Computed values

We ran DFT-r2SCAN on the (11-20) surface of NbMoCN (P3m1) (4.4 Å film) and found that its DOS near E_F (about ±0.2 eV) is 0.390 states/eV per atom.

When an InP(110) slab (thickness t = 16.6 Å) is calculated with DFT-PBEsol, the surface energy per unit area is 0.70 J m-2. In the lab, it shows a surface energy of 0.86 J/m² (single crystal, (110) face, indentation bend fracture).

We ran DFT-PBE on the (010) surface of Cu2ClI (Pmc21) (14.0 Å film) and found that its ⟨d_NN⟩ is 2.399 Å, its slab thickness between the outermost nuclei is 11.99 Å and its minimum interatomic distance is 2.285 Å.

We ran DFT-r2SCAN on trigonal AsCaO₆Sb (P312) and found that its calculated density is 4.918 g/cm³, its ⟨d_NN⟩ is 1.924 Å, its a-axis length is 5.059 Å, its c is 5.068 Å, its mean bond length at the Sb site for 6-fold coordination is 1.985 Å and its mean bond length at the As site for 6-fold coordination is 1.848 Å.

We ran r2SCAN+rVV10 on a sheet of rhombohedral STaTe (R3m) (1L) (remark: doubtful) and found that its work function is 4.99 eV.

When CoC2N2S2 (C2/m) is calculated with DFT (LDA), the largest on-site spin moment is 0.788 μB. In experiments on CoC2N2S2 (C2/m), the ordered moment is 3.018 μB (for Co, 1.5 K, powder neutron diffraction).

We ran DFT (LDA) on a sheet of rhombohedral ordered Sn₀.₂₅Ge₀.₇₅I₂ (R3̄m) (3L) and found that its CBM depth below vacuum is 3.98 eV.

When a rocksalt CaTe(110) slab (Fm3̄m) (thickness t = 6.7 Å) is calculated with DFT-HSE06, the computed lowest direct bandgap is 1.673 eV.

We ran DFT (LDA) on a NiAs-type CrSb(101̄0) slab (P6₃/mmc) (thickness t = 3.4 Å) (remark: doubtful: it includes the strain energy of another functional's geometry) and found that its surface energy per unit area is 1.26 J m-2.

When the neutral V_Te defect (site 5 of 5) in triclinic Bi₃SSbTe₅ (P1) (30-atom supercell, referenced to the pure elements) is calculated with PET-OMat-S+D3(BJ) (machine-learned potential), the defect formation energy is 1.42 eV.

We ran DFT-HSE06 on the (11-20) surface of Al2PSb (R3m) (10.3 Å film) and found that its CBM depth below vacuum is 4.41 eV.

We ran PET-OMAD-S (machine-learned potential) on a monoclinic GaInN₃Sc(100) slab (P2₁/m) (thickness t = 5.6 Å) and found that its surface energy per unit area is 2.43 J m-2.